Computed values

PET-OMAD-S (machine-learned potential) gives KAg2 (Imma) a formation energy of 0.2 eV per atom. vdW-DF3-opt2 predicts that vanadium telluride (V3Te4) (P63/m) has a volume of 23 Å³ per atom. Experimentally, V3Te4 (C2/m) has a volume of 22.29 Å³/atom (diffraction). GFN1-xTB (tight binding) predicts that rock-salt indium phosphide (Fm-3m) has a volume of 20 Å³ per atom. When InP (F-43m) is measured, the volume is 25.03 Å³/atom (diffraction). DFT (r2SCAN) gives Hf1 O7 Si2 V1 (C2) a formation energy of -3.1 eV per atom. PBEsol+D3(BJ) predicts that silver zinc indium sulfide (AgZn3InS5) (P1) (at 4 GPa) has a theoretical band gap of 1.3 eV. DFT (r2SCAN) gives Ag1 Eu1 F1 Se1 (P4/nmm) (+3% uniaxial strain along [110], other dimensions held) a density of states within about 0.2 eV of the Fermi level of 2.451 states/eV per atom, a spin polarisation near the Fermi level of 99.31 %, a largest spin moment on one atom of 6.815 μB, an energy relative to the unstrained cell of 5.240 meV/atom and a uniaxial stress, positive in tension of 2.684 GPa. DFT (PBEsol) gives hafnium titanium vanadium nitride (HfTi2VN4) (P3m1) a lowest optical phonon at the zone centre (negative if imaginary) of 112.2 cm⁻¹, a resistivity from phonons at 300 K (in the basal plane) of 89.45 μΩ cm, a resistivity from phonons at 300 K (along c) of 34.00 μΩ cm, an electron-phonon coupling constant λ of 0.676 and an electrons' mean free path at 300 K of 2.554 nm. HISS predicts that titanium digermanide (P6222) has a density of states within about 0.2 eV of the Fermi level of 0.333 states/eV per atom. RPA@r²SCAN predicts that CrB-type zirconium monosilicide has a formation energy of -0.9 eV per atom. Measurements on ZrSi (FeB type, Pnma) find a formation enthalpy of -0.802 eV/atom (298 K). DFT (PBEsol) gives AuCu3Zn4 (P4/mmm) (+4.5% shear strain between [100] and [001]) a density of states within about 0.2 eV of the Fermi level of 0.256 states/eV per atom, an energy relative to the unstrained cell of 7.505 meV/atom and a shear stress of 3.873 GPa. PBEsol+SOC gives tantalum germanide (TaGe) (I41md) (remark: doubtful: it includes the strain energy of another functional's geometry) a formation energy of -0.1 eV per atom. DFT (r2SCAN) predicts that Ga1 In1 P1 Sb1 (P3m1) has a formation energy of -0.3 eV per atom. DFT (r2SCAN) predicts that titanium vanadium tungsten nitride (TiVW2N4) (Pmm2) has an electron-phonon coupling constant λ of 0.567 and an electrons' mean free path at 300 K of 5.689 nm. r²SCAN+D3(BJ)-ATM predicts that Al3 As1 In4 P6 (Cm) has a hole mass (harmonic mean over directions) of 0.267 m_e. r²SCAN+D3(BJ) predicts that francium silver copper selenide (FrAgCu2Se2) (C2/m) has a hole mass (harmonic mean over directions) of 0.595 m_e. r²SCAN+D3(BJ) gives magnesium metastannate (P21/m) (+3% biaxial strain in the (001) plane) an energy relative to the unstrained cell of 10.18 meV/atom and a mean in-plane stress, positive in tension of 3.896 GPa.